First-principles data

| compound | space group | system | method | remark | result | measured |
|---|---|---|---|---|---|---|
| LiBaSH | P4/nmm, tetragonal | - | DFT (r2SCAN) | - | lowest zone-center optical phonon frequency (negative if imaginary) -164.7 cm^-1; orientationally averaged electronic relative permittivity ε_r,∞ 4.304; static refractive index n(0) averaged over directions 2.075; double refraction (n_e − n_o) -0.052 | - |
| Ta₃Cr₂ | R3̄m, rhombohedral | - | DFT (r2SCAN) | - | lowest zone-center optical phonon frequency (negative if imaginary) 142.5 cm^-1 | - |
| Mg₃PtZn₂ | P4/mmm, tetragonal | - | DFT-PBEsol | - | volume 16.6 Å^3/atom | - |
| CaNiN | P42/mmc | - | hybrid DFT (HSE06) | - | ΔH_f -0.58 eV per atom | - |
| SnGeSi₆ | Pmm2, orthorhombic | at 3 GPa | GFN1-xTB (tight binding) | without LO-TO splitting | ω_max(Γ) 492 cm^-1 | - |
| Hf₄ZrRh | P4/mmm, tetragonal | - | TM | - | ΔH_f -0.28 eV per atom | - |
| D019 MoRh3 | P63/mmc | - | OFR2 | - | average DOS within approximately ±0.2 eV of the Fermi level 0.815 states/eV per atom | - |
| 1T-ZrTe2 | P-3m1 | - | BEEF-vdW | - | average DOS within approximately ±0.2 eV of the Fermi level 0.302 states/eV per atom; average v_F 4.166 10⁵ m/s | - |
| Hf₃AgCu₂ | P4/mmm, tetragonal | - | hybrid DFT (HSE06) | - | volume 18.0 Å^3/atom | - |
| CaLa₂Mg | P4mm, tetragonal | on the lattice of CaLa2Zn | hybrid DFT (HSE06) | - | average DOS within approximately ±0.2 eV of the Fermi level 1.018 states/eV per atom; average v_F 2.766 10⁵ m/s | - |
| tungsten pentafluoride (WF₅) | C2/c, monoclinic | -1.2% biaxial strain in the (001) plane | r2SCAN+rVV10 | without LO-TO splitting | ω_max(Γ) 731 cm^-1 | unstrained WF5 (C2/m): highest zone-centre phonon = 751 cm⁻¹ (powder, 295 K, ATR infrared spectroscopy) |
| BaRh₆Si₄ | P6̄m2, hexagonal | - | DFT (r2SCAN) | - | average DOS within approximately ±0.4 eV of the Fermi level 0.336 states/eV per atom | - |
| titanium diselenide (TiSe₂) | P4₂/mnm, tetragonal | - | GFN1-xTB (tight binding) | doubtful: it relaxed to a cell whose proportions differ from the given one's by over 8% | average DOS within approximately ±0.2 eV of the Fermi level 1.508 states/eV per atom | - |
| Hg₂SnSiP₄ | I4̄, tetragonal | - | DFT (LDA) | - | electron band mass 0.05 m₀ | - |
| VPd | P4/mmm, tetragonal | - | hybrid DFT (HSE06) | - | theoretical band gap E_g 0.00 eV | - |
| YCu₄Ag | F4̄3m, cubic | - | hybrid DFT (HSE06) | - | average DOS within approximately ±0.2 eV of the Fermi level 0.497 states/eV per atom | - |
| CdHg₂ZnTe₄ | P4̄m2, tetragonal | +1% biaxial strain in the (110) plane | hybrid DFT (HSE06) | - | length of lattice vector a 4.557 Å; c lattice constant 13.07 Å; volumetric mass density 6.667 g/cm^3; average nearest-neighbor distance 2.787 Å; shortest center-to-vertex distance in the Zn coordination polyhedron 2.703 Å; maximum distance from Zn to its first-shell neighbors 2.703 Å | - |
| Ti₅Mn₃Ge₄ | C2/m, monoclinic | - | DFT (LDA) | doubtful: it includes the strain energy of another functional's geometry | Mn₂Ge–Ti₂Ge mixing energy (I4/mmm endmembers as reference) -124.2 meV per atom | - |
| FrScTe2 | P63/mmc | - | DFT (LDA) | - | volume 33.8 Å^3/atom | - |
| W₈Hg | I4/mmm, tetragonal | +3.6% uniaxial strain along [001] | GFN1-xTB (tight binding) | - | lowest zone-center optical phonon frequency (negative if imaginary) 55.76 cm^-1 | - |
| zinc-blende ZnSe | F-43m | +1.5% uniaxial strain along [111] | Stillinger-Weber (force field) | - | volume 22.9 Å^3/atom | unstrained ZnSe (F-43m): volume = 22.55 Å³/atom (diffraction) |
| CuAu-ordered GaAlN₂ | P4̄m2, tetragonal | - | DFT (r2SCAN) | doubtful: two programs disagree under PBEsol | c-axis κ_lat at 300 K 122.3 W/(m·K) | - |
| Na2HgF5 | P4/mmm | - | DFT-PBEsol | - | ΔH_f -1.72 eV per atom | - |
| MgLu₂GeO₆ | R3, rhombohedral | -1.2% biaxial strain in the (0001) plane | DFT (r2SCAN) | - | length of lattice vector a 5.265 Å; c lattice constant 13.66 Å; volumetric mass density 8.249 g/cm^3; average nearest-neighbor distance 1.962 Å; shortest center-to-vertex distance in the O coordination polyhedron 1.872 Å; maximum distance from O to its first-shell neighbors 2.307 Å | - |